DFT results

## orthorhombic SnCs4F6 in Imm2
DFT-HSE06 results
calculated electronic band gap: 4.35 eV

## monoclinic FeCa2O3Cl2 in C2/m
r²SCAN+U results
calculated electronic band gap: 0.26 eV

## Ca3SiO in Pm-3m
DFT-HSE06 results
calculated electronic band gap: 0.46 eV
lab value: Ca3SiO (Pnma): band gap 0.87 eV (powder, diffuse reflectance)

## orthorhombic Ag2Cs2GeS4 in Fddd
DFT-HSE06 results
calculated electronic band gap: 3.43 eV

## monoclinic Ni2RbP2 in C2/m
r²SCAN+rVV10 results
calculated electronic band gap: 0.00 eV

## tetragonal ZrBa2S4 in I4/mmm
GW (G0W0@r²SCAN) results
calculated electronic band gap: 1.77 eV

## triclinic HfCoF6 in P-1
r²SCAN+U results
calculated electronic band gap: 3.95 eV

## orthorhombic thallium carbonate (Tl2CO3) in Cmc2_1
DFT-HSE06 results
calculated electronic band gap: 3.69 eV

## hexagonal CuKSe in P-6m2
DFT-HSE06 results
calculated electronic band gap: 1.33 eV

## Tl4CaO3 in P3m1
r²SCAN+rVV10 results
calculated electronic band gap: 1.26 eV

## rhombohedral calcium nitride fluoride (Ca2NF) in R-3m
DFT-r2SCAN results
calculated electronic band gap: 2.47 eV

## NaGe2N3 in Cm
DD-r²SCANH with spin-orbit coupling results
calculated electronic band gap: 3.86 eV

## tetragonal HgEr2Sb2 in P4/nmm
DFT-r2SCAN results
remark: 4f levels left out
calculated electronic band gap: 0.00 eV

## orthorhombic silver hydrosulfide (AgSH) in Ama2
DFT-HSE06 results
calculated electronic band gap: 2.08 eV

## triclinic HfLiI4 in P-1
r²SCAN+rVV10 results
calculated electronic band gap: 0.58 eV

## triclinic Na2Co(SeO4)2·2H2O in P-1
r²SCAN+U results
calculated electronic band gap: 3.55 eV

## LaTe2 in P21/c
DFT-HSE06 results
calculated electronic band gap: 0.00 eV

## monoclinic iron antimonate (FeSbO4) in P2_1/c
DFT-HSE06 results
calculated electronic band gap: 3.42 eV

## rhombohedral TaBa2TlO6 in R-3
DFT-HSE06 results
calculated electronic band gap: 3.84 eV

## monoclinic K2SbBr6 in P2_1/c
DFT-HSE06 results
calculated electronic band gap: 0.00 eV

## monoclinic lithium metaphosphate (LiPO3) in C2/c
DD-r²SCANH results
calculated electronic band gap: 10.68 eV

## CeLuPaO6 in Cmcm
DFT-HSE06 results
calculated electronic band gap: 3.53 eV

## orthorhombic barium thiosilicate (Ba2SiS4) in Ama2
DFT-r2SCAN results
calculated electronic band gap: 3.46 eV

## triclinic TiCu3O4 in P-1
DFT-r2SCAN results
calculated electronic band gap: 0.73 eV
lab value: TiCu3O4 (phase not stated): optical gap 2.15 eV ((Ahν)^1/2 plot, UV-Vis DRS Tauc plot)